Calculated properties

rock-salt rubidium iodide [#225] by DFT-PBEsol => ν (Hill average) 0.294, aggregate compressional wave velocity V_P 2.232 km/s, speed of sound (shear waves, polycrystal) 1.206 km/s, Debye temperature (elastic) 109.8 K; vs experimental value: Poisson's ratio = 0.303 (rock salt, 298 K, Hill average of measured single-crystal constants, ultrasonic pulse), longitudinal speed of sound = 2.245 km/s (298 K), transverse speed of sound = 1.16 km/s (B1, polycrystal), Debye temperature = 99 K (NaCl type, diffraction, from X-ray Debye-Waller factors)